When AgAuIn2Bi2 (F222) is calculated with vdW-DF-C09, the formation energy is -0.01 eV/atom.

When wurtzite SiC (ε_[0001] = -3%, uniaxial) is calculated with Vashishta (force field), the volume is 10.0 Å³/atom. As measured, unstrained SiC (P63mc) has a volume of 10.34 Å³/atom (diffraction).

When TlPF6 (R-3m) (+1.6% biaxial strain parallel to (0001), zero out-of-plane strain) is calculated with r2SCAN, the computed smallest direct gap is 6.732 eV.

When WF3 (C2/m) (+1.6% biaxial strain in the (001) plane) is calculated with HSE06, the computed band gap is 1.10 eV.

We ran HISS on Hf6N2O (P-31m) (pressurized to 2.5 GPa) and found that its density of states within about 0.2 eV of the Fermi level is 0.483 states/eV per atom.

We ran MN12-SX on Al2BAs3 (P3m1) (pressurized to 1.5 GPa) and found that its computed band gap is 1.27 eV.

We ran r2SCAN on Mo2PtRh (I4/mmm) and found that its formation energy is -0.26 eV/atom.

We ran PBEsol on ZnTe (F-43m) (+6.75% shear strain between [001] and [110]) and found that its computed band gap is 0.99 eV. Experimentally, unstrained ZnTe (F-43m) has a band gap of 2.26 eV.